Computed values

In experiments on InP (F-43m), the shear modulus is 34.3 GPa (isotropic average of measured elastic constants). In experiments on InP (zincblende, F-43m), the Young's modulus is 92 GPa (single crystal, 300 K, any direction within (111) plane, derived from measured elastic constants, ultrasound velocity). GGA-PBE gives wurtzite indium monophosphide (P6<sub>3</sub>mc, No. 186) a G<sub>VRH</sub> of 31.06 GPa, a Hill-averaged Young's modulus of 79.38 GPa, an elastic tensor component C<sub>11</sub> of 104.5 GPa, an elastic tensor component C<sub>12</sub> of 42.29 GPa and an elastic tensor component C<sub>13</sub> of 30.54 GPa.
EAM (force field) predicts that PtAu (R-3m) has a G<sub>VRH</sub> of 45.51 GPa, a Hill-averaged Young's modulus of 125.7 GPa, an elastic tensor component C<sub>11</sub> of 239.7 GPa, an elastic tensor component C<sub>12</sub> of 130.4 GPa, an elastic tensor component C<sub>13</sub> of 138.2 GPa and an elastic tensor component C<sub>33</sub> of 295.5 GPa.
MACE-MPA-0 (machine-learned potential) gives SrPbSi2O6 (P4/mmm) a G<sub>VRH</sub> of 110.1 GPa, a Hill-averaged Young's modulus of 272.1 GPa, an elastic tensor component C<sub>11</sub> of 231.7 GPa, an elastic tensor component C<sub>12</sub> of 139.2 GPa, an elastic tensor component C<sub>13</sub> of 142.5 GPa and an elastic tensor component C<sub>33</sub> of 230.5 GPa.
SevenNet-l3i5 (machine-learned potential) predicts that PbVO<sub>2</sub>Se (P4/mmm, No. 123) has a G<sub>VRH</sub> of 32.92 GPa, a Hill-averaged Young's modulus of 85.89 GPa, an elastic tensor component C<sub>11</sub> of 190.1 GPa, an elastic tensor component C<sub>12</sub> of 163.9 GPa, an elastic tensor component C<sub>13</sub> of 42.54 GPa and an elastic tensor component C<sub>33</sub> of 43.98 GPa.
PET-OMat-S (machine-learned potential) predicts that CuIrAl (Pmmm, No. 47) has a G<sub>VRH</sub> of 57.17 GPa, a Hill-averaged Young's modulus of 151.8 GPa, a Poisson's ratio ν<sub>H</sub> in the Hill approximation of 0.328, a v<sub>L</sub> (polycrystal) of 4.852 km s⁻¹, a speed of sound (shear waves, polycrystal) of 2.457 km s⁻¹ and a Debye temperature from elastic constants of 321.9 K.
GGA-PBEsol gives ordered HgSe<sub>0.75</sub>Te<sub>0.25</sub> (P3m1, No. 156) (lattice fixed to that of Cd<sub>4</sub>Se<sub>3</sub>Te) a G<sub>VRH</sub> of 12.34 GPa, a Hill-averaged Young's modulus of 34.39 GPa, an elastic tensor component C<sub>11</sub> of 70.90 GPa, an elastic tensor component C<sub>12</sub> of 49.00 GPa, an elastic tensor component C<sub>13</sub> of 39.85 GPa and an elastic tensor component C<sub>33</sub> of 83.04 GPa.
PET-OMAD-S (machine-learned potential) gives ordered Sc<sub>0.5</sub>Al<sub>0.5</sub>N (P4/mmm, No. 123) (lattice fixed to that of ScGaN<sub>2</sub>) a G<sub>VRH</sub> of 150.8 GPa, a Hill-averaged Young's modulus of 355.6 GPa, an elastic tensor component C<sub>11</sub> of 429.7 GPa, an elastic tensor component C<sub>12</sub> of 15.14 GPa, an elastic tensor component C<sub>13</sub> of 115.3 GPa and an elastic tensor component C<sub>33</sub> of 312.5 GPa.
PET-OMAD-S (machine-learned potential) gives TiSiC<sub>2</sub> (P3m1, No. 156) a G<sub>VRH</sub> of 76.21 GPa, a Hill-averaged Young's modulus of 200.5 GPa, an elastic tensor component C<sub>11</sub> of 324.9 GPa, an elastic tensor component C<sub>12</sub> of 109.9 GPa, an elastic tensor component C<sub>13</sub> of 103.8 GPa and an elastic tensor component C<sub>33</sub> of 342.3 GPa.
PET-OMat-S (machine-learned potential) predicts that In<sub>3</sub>BP<sub>4</sub> (P-43m, No. 215) has a G<sub>VRH</sub> of 39.47 GPa, a Hill-averaged Young's modulus of 100.5 GPa, an elastic tensor component C<sub>11</sub> of 111.1 GPa, an elastic tensor component C<sub>12</sub> of 55.28 GPa, an elastic tensor component C<sub>44</sub> of 49.80 GPa and a Poisson's ratio ν<sub>H</sub> in the Hill approximation of 0.273.
MACE-MPA-0 (machine-learned potential) gives YScTi<sub>2</sub>O<sub>6</sub> (P2<sub>1</sub>/c, No. 14) a G<sub>VRH</sub> of 54.98 GPa, a Hill-averaged Young's modulus of 145.5 GPa, a Poisson's ratio ν<sub>H</sub> in the Hill approximation of 0.323, a v<sub>L</sub> (polycrystal) of 6.838 km s⁻¹, a speed of sound (shear waves, polycrystal) of 3.498 km s⁻¹ and a Debye temperature from elastic constants of 509.2 K.
PET-MAD-S 1.6 (machine-learned potential) gives In<sub>2</sub>GaAs<sub>3</sub> (Imm2, No. 44) (lattice fixed to that of In<sub>2</sub>GaSb<sub>3</sub>) a G<sub>VRH</sub> of 24.84 GPa, a Hill-averaged Young's modulus of 51.90 GPa, a Poisson's ratio ν<sub>H</sub> in the Hill approximation of 0.045, a v<sub>L</sub> (polycrystal) of 3.436 km s⁻¹, a speed of sound (shear waves, polycrystal) of 2.373 km s⁻¹ and a Debye temperature from elastic constants of 239.9 K.
In experiments on Ge (Fd-3m), the shear modulus is 54.5 GPa (isotropic aggregate from single-crystal elastic data). In experiments on Ge (diamond, Fd-3m), the Young's modulus is 136 GPa (isotropic polycrystal average). LDA predicts that hexagonal-diamond germanium (remark: doubtful) has a G<sub>VRH</sub> of 50.15 GPa, a Hill-averaged Young's modulus of 122.6 GPa, an elastic tensor component C<sub>11</sub> of 144.6 GPa, an elastic tensor component C<sub>12</sub> of 51.72 GPa, an elastic tensor component C<sub>13</sub> of 22.56 GPa and an elastic tensor component C<sub>33</sub> of 179.5 GPa.
r²SCAN gives anti-Ruddlesden–Popper Ca<sub>4</sub>Bi<sub>2</sub>O a G<sub>VRH</sub> of 33.87 GPa, a Hill-averaged Young's modulus of 82.78 GPa, an elastic tensor component C<sub>11</sub> of 102.6 GPa, an elastic tensor component C<sub>12</sub> of 24.34 GPa and an elastic tensor component C<sub>13</sub> of 26.67 GPa.
GGA-PBE gives ordered PbZr<sub>0.5</sub>Hf<sub>0.5</sub>O<sub>3</sub> (P4/mmm, No. 123) a G<sub>VRH</sub> of 81.62 GPa, a Hill-averaged Young's modulus of 209.2 GPa, an elastic tensor component C<sub>11</sub> of 263.1 GPa, an elastic tensor component C<sub>12</sub> of 127.9 GPa and an elastic tensor component C<sub>13</sub> of 87.54 GPa.
PET-OMat-S (machine-learned potential) predicts that NiGa<sub>2</sub>Se<sub>4</sub> (I-42m, No. 121) has a G<sub>VRH</sub> of 14.77 GPa, a Hill-averaged Young's modulus of 38.32 GPa, an elastic tensor component C<sub>11</sub> of 46.04 GPa, an elastic tensor component C<sub>12</sub> of 28.18 GPa, an elastic tensor component C<sub>13</sub> of 22.88 GPa and an elastic tensor component C<sub>33</sub> of 43.73 GPa.
PET-OMat-S (machine-learned potential) gives RhCu (Cm, No. 8) a G<sub>VRH</sub> of 64.18 GPa, a Hill-averaged Young's modulus of 172.5 GPa, a maximum zone-centre vibrational frequency of the computational cell of 260.9 cm^-1, a relative energy vs. P-6m2 ordering of -15.61 meV per atom, a Poisson's ratio ν<sub>H</sub> in the Hill approximation of 0.344 and a v<sub>L</sub> (polycrystal) of 5.067 km s⁻¹.
SevenNet-l3i5 (machine-learned potential) gives LaHo<sub>3</sub>N<sub>4</sub> (Pm-3m, No. 221) a G<sub>VRH</sub> of 90.19 GPa, a Hill-averaged Young's modulus of 225.6 GPa, an elastic tensor component C<sub>11</sub> of 254.5 GPa, an elastic tensor component C<sub>12</sub> of 98.70 GPa and an elastic tensor component C<sub>44</sub> of 99.44 GPa.
SevenNet-l3i5 (machine-learned potential) gives HfTi<sub>2</sub>TaO<sub>8</sub> (Pmmm, No. 47) a G<sub>VRH</sub> of 85.50 GPa and a Hill-averaged Young's modulus of 225.7 GPa.
PET-OMat-S (machine-learned potential) predicts that Ge2SiN4 (Cc) has a G<sub>VRH</sub> of 116.1 GPa, a Hill-averaged Young's modulus of 293.0 GPa, a Poisson's ratio ν<sub>H</sub> in the Hill approximation of 0.262, a Vickers hardness predicted by an empirical model of 17.53 GPa, a v<sub>L</sub> (polycrystal) of 8.526 km s⁻¹ and a speed of sound (shear waves, polycrystal) of 4.843 km s⁻¹.
SevenNet-0 (machine-learned potential) predicts that CsMnH<sub>3</sub> (Pm-3m, No. 221) has a G<sub>VRH</sub> of 31.35 GPa, a Hill-averaged Young's modulus of 75.37 GPa, a maximum zone-centre vibrational frequency of the computational cell of 1319 cm^-1, a Poisson's ratio ν<sub>H</sub> in the Hill approximation of 0.202, a v<sub>L</sub> (polycrystal) of 4.249 km s⁻¹ and a speed of sound (shear waves, polycrystal) of 2.597 km s⁻¹.
When NiO (R-3m) is measured, the shear modulus is 89.5 GPa (trigonal, single crystal, 300 K, Hill average from single-crystal constants, ultrasonic pulse), the Young's modulus is 231.9 GPa (single crystal, 298 K, Voigt-Reuss-Hill average of measured pseudocubic elastic constants), the Poisson's ratio is 0.278 (trigonal, single crystal, 296 K, Hill average from single-crystal constants, ultrasonic pulse), the longitudinal speed of sound is 6.58 km/s (trigonal, single crystal, 296 K, Hill average from single-crystal constants, ultrasonic pulse), the transverse speed of sound is 3.614 km/s (trigonal, single crystal, 300 K, Hill average from single-crystal constants, ultrasonic pulse) and the Debye temperature is 571.8 K (trigonal, single crystal, 300 K, from elastic constants, ultrasonic pulse). SevenNet-l3i5 (machine-learned potential) gives nickelous oxide (NiO) (R-3m, No. 166) a G<sub>VRH</sub> of 81.64 GPa, a Hill-averaged Young's modulus of 209.1 GPa, a Poisson's ratio ν<sub>H</sub> in the Hill approximation of 0.281, a v<sub>L</sub> (polycrystal) of 6.378 km s⁻¹, a speed of sound (shear waves, polycrystal) of 3.521 km s⁻¹ and a Debye temperature from elastic constants of 553.1 K.
PET-MAD-S 1.6 (machine-learned potential) gives WZrSiGe (Pmm2, No. 25) (remark: doubtful: it relaxed to a cell whose proportions differ from the given one's by over 8%) a G<sub>VRH</sub> of 60.54 GPa, a Hill-averaged Young's modulus of 160.5 GPa, a Poisson's ratio ν<sub>H</sub> in the Hill approximation of 0.326, a v<sub>L</sub> (polycrystal) of 5.053 km s⁻¹, a speed of sound (shear waves, polycrystal) of 2.567 km s⁻¹ and a Debye temperature from elastic constants of 333.3 K.
MACE-MPA-0 (machine-learned potential) gives In3P2As (Imm2) a G<sub>VRH</sub> of 26.15 GPa, a Hill-averaged Young's modulus of 69.02 GPa, a Poisson's ratio ν<sub>H</sub> in the Hill approximation of 0.320, a Vickers hardness predicted by an empirical model of 3.948 GPa, a v<sub>L</sub> (polycrystal) of 4.521 km s⁻¹ and a speed of sound (shear waves, polycrystal) of 2.326 km s⁻¹.
GGA-PBEsol predicts that CuPt-ordered Ga<sub>0.5</sub>Al<sub>0.5</sub>As has a G<sub>VRH</sub> of 37.98 GPa, a Hill-averaged Young's modulus of 95.37 GPa, an elastic tensor component C<sub>11</sub> of 120.0 GPa, an elastic tensor component C<sub>12</sub> of 39.50 GPa and an elastic tensor component C<sub>13</sub> of 30.84 GPa.
r²SCAN gives In<sub>3</sub>As<sub>2</sub>Sb (P3m1, No. 156) a G<sub>VRH</sub> of 25.74 GPa, a Hill-averaged Young's modulus of 66.16 GPa, an elastic tensor component C<sub>11</sub> of 90.06 GPa, an elastic tensor component C<sub>12</sub> of 34.18 GPa, an elastic tensor component C<sub>13</sub> of 28.61 GPa and an elastic tensor component C<sub>33</sub> of 99.27 GPa.
MACE-MPA-0 (machine-learned potential) predicts that PbPd<sub>3</sub>Se<sub>4</sub> (Pmmm, No. 47) has a G<sub>VRH</sub> of 12.34 GPa and a Hill-averaged Young's modulus of 34.59 GPa.
PET-OMAD-S+D3(BJ) (machine-learned potential) gives Mg3Bi2S2Cl8 (C2/m) a G<sub>VRH</sub> of 14.31 GPa, a Hill-averaged Young's modulus of 37.92 GPa, a Poisson's ratio ν<sub>H</sub> in the Hill approximation of 0.325, a v<sub>L</sub> (polycrystal) of 3.696 km s⁻¹, a speed of sound (shear waves, polycrystal) of 1.883 km s⁻¹ and a Debye temperature from elastic constants of 220.9 K.
PET-OMAD-S (machine-learned potential) predicts that Cd4S2SeTe (Pm) has a G<sub>VRH</sub> of 14.72 GPa, a Hill-averaged Young's modulus of 40.33 GPa, a Poisson's ratio ν<sub>H</sub> in the Hill approximation of 0.370, a v<sub>L</sub> (polycrystal) of 3.642 km s⁻¹, a speed of sound (shear waves, polycrystal) of 1.654 km s⁻¹ and a Debye temperature from elastic constants of 183.2 K.
SevenNet-0+D3(BJ) (machine-learned potential) gives Zn<sub>2</sub>PbO<sub>4</sub> (Fd-3m, No. 227) a G<sub>VRH</sub> of 29.44 GPa, a Hill-averaged Young's modulus of 82.46 GPa, an elastic tensor component C<sub>11</sub> of 152.6 GPa, an elastic tensor component C<sub>12</sub> of 130.8 GPa and an elastic tensor component C<sub>44</sub> of 55.69 GPa.
PET-OMAD-S+D3(BJ) (machine-learned potential) predicts that YIn<sub>4</sub>N<sub>5</sub> (I4/m, No. 87) has a G<sub>VRH</sub> of 102.2 GPa, a Hill-averaged Young's modulus of 257.0 GPa, an elastic tensor component C<sub>11</sub> of 314.2 GPa, an elastic tensor component C<sub>12</sub> of 118.0 GPa, an elastic tensor component C<sub>13</sub> of 110.4 GPa and an elastic tensor component C<sub>33</sub> of 283.6 GPa.
SevenNet-0 (machine-learned potential) predicts that PdIn (Pm-3m) has a G<sub>VRH</sub> of 10.59 GPa, a Hill-averaged Young's modulus of 30.85 GPa, an elastic tensor component C<sub>11</sub> of 120.8 GPa, an elastic tensor component C<sub>12</sub> of 115.7 GPa, an elastic tensor component C<sub>44</sub> of 24.37 GPa and a Poisson's ratio ν<sub>H</sub> in the Hill approximation of 0.456.
SevenNet-0 (machine-learned potential) predicts that Sb<sub>2</sub>Al<sub>3</sub>As<sub>5</sub> (R3m, No. 160) has a G<sub>VRH</sub> of 7.33 GPa, a Hill-averaged Young's modulus of 20.72 GPa, an elastic tensor component C<sub>11</sub> of 76.47 GPa, an elastic tensor component C<sub>12</sub> of 36.24 GPa, an elastic tensor component C<sub>13</sub> of 23.80 GPa and an elastic tensor component C<sub>33</sub> of 52.29 GPa.